DFT results

| Crystal | Space group | Case | expt. | Method | Remark | Result |
|---|---|---|---|---|---|---|
| BaAg2TiS4 (barium silver titanium sulfide) | I222, No. 23 | (010) facet, 7.0 Å film | - | DFT-LDA | - | ionization potential 5.86 eV |
| L12 In3Y(111) | - | 7.9 Å film | - | DFT-LDA | doubtful | density of states within about 0.2 eV of the Fermi level 0.641 states/eV per atom |
| Ta2C (tantalum carbide) | Fd-3m, No. 227 | (001) facet, 6.6 Å film | - | r2SCAN meta-GGA | - | surface energy 2.45 J/m2 |
| SnGe (tin germanide) | P2_1/m, No. 11 | neutral Sn self-interstitial, 24-atom cell, Sn-rich | - | DFT (PBE) | - | formation energy 2.09 eV |
| Na3BN2 | P2_1/c, No. 14 | neutral B monovacancy, 24-atom cell | - | TPSS | doubtful: the cells may be in different spin or electronic states, so their differences needn't come from the stated change | largest spin moment on one atom 0.107 μB |
| Ta3Ge5Si | C2, No. 5 | - | - | PET-OMat-S (machine-learned potential) | - | shear modulus (Hill average) 96.07 GPa; Young's modulus (Hill average) 238.9 GPa; Poisson's ratio (Hill average) 0.243; longitudinal speed of sound in a polycrystal 5.154 km/s; transverse speed of sound in a polycrystal 3.002 km/s; elastic Debye temperature 392.1 K |
| HfO2 | P42/nmc | (100) surface, 5.4 Å film | - | DFT (PBE) | - | ionization potential 4.81 eV |
| GaAl2P3 (gallium aluminum phosphide) | P3m1, No. 156 | (11-20) facet, 7.7 Å film | - | DFT (PBE) | - | electron affinity 4.33 eV |
| LiFeP (lithium iron phosphide) | P4/nmm, No. 129 | Pt on the Fe site, 1 in 8 | - | DFT-LDA | - | density of states within about 0.4 eV of the Fermi level 0.396 states/eV per atom |
| BaSi2 | P4332 | - | BaSi2 (Pnma): bulk modulus 27.94 GPa (powder, high-pressure X-ray diffraction) | PET-MAD-S 1.6 (machine-learned potential) | - | bulk modulus 53 GPa |
| Co2NiSi6 (cobalt nickel silicide) | I4/mmm, No. 139 | (100) facet, 5.7 Å film | - | DFT (PBE) | - | work function 4.86 eV |
| Sc2Ge4TaNbO16 | C2, No. 5 | - | - | DFT (PBEsol) | - | electron effective mass 2.81 m_e |
| Sc2GaAlS6 (scandium gallium aluminum sulfide) | Cm, No. 8 | - | - | DFT (PBEsol) | - | volume 19.2 Å³/atom |
| Al2PAs | R3m, No. 160 | Zn on the Al site (next to 4 As), 1 in 16 | - | r2SCAN meta-GGA | doubtful: the moment doesn't fit the electron count, so bands are partly filled on this k-mesh | net spin moment of the cell 0.550 μB; largest spin moment on one atom 0.071 μB |
| Nb2C (niobium carbide) | - | film with its surfaces parallel to the (10-10) planes, about 8 Å thick, with W for the outermost Nb | - | DFT-LDA | - | density of states within about 0.2 eV of the Fermi level 0.764 states/eV per atom |
| Fe2Ni | P-3m1 | (10-10) surface, 16.8 Å film | - | PW91 | - | work function 3.96 eV |
| Li4BrCl3 | Pm-3m, No. 221 | - | - | r2SCAN meta-GGA | - | bulk modulus 34 GPa |
| alpha-HgS | - | Se on the S site, 1 in 12 | - | PBE+D3(BJ) | - | lattice constant a 4.173 Å; lattice constant c 9.529 Å; mean distance from the doped site to its 2 nearest neighbours 2.523 Å; change in volume per atom 0.834 % |
| ZnO (zinc oxide) | P4_2/mnm, No. 136 | - | ZnO (P63mc): band gap 3.37 eV (300 K) | r²SCAN+D3(BJ) | - | calculated smallest direct gap 1.225 eV |
| In2PAs | P3m1, No. 156 | - | - | HSE03 | - | calculated band gap 0.52 eV |
| HfZr2N3 | P-3m1 | Cl substituting for N (next to 3 Hf and 3 Zr), 1 in 12 | - | DFT (PBEsol) | - | lattice constant a 3.248 Å; lattice constant c 7.958 Å; mean distance from the doped site to its 6 nearest neighbours 2.500 Å; change in volume per atom 3.872 % |
| SiGe5N8 | Cc | neutral N vacancy (site 2 of 8), 28-atom cell | - | DFT (PBEsol) | doubtful | net spin moment of the cell 0.500 μB; largest spin moment on one atom 0.043 μB |
| WSiC2 | P3m1 | neutral C vacancy (next to 4 W), 32-atom cell, from the pure elements | - | PW91 | doubtful: it includes the strain energy of another functional's geometry | formation energy -0.10 eV |
| HfTiO4 (hafnium titanium oxide) | P2_12_12, No. 18 | - | HfTiO4 (orthorhombic, Pbcn): optical gap 3.42 eV (film, annealed, indirect allowed transition, XPS Hf:Ti 0.38:0.62, optical absorption) | optB88-vdW | - | calculated widest gap near the Fermi level 2.609 eV; calculated gap between filled and empty levels 2.609 eV |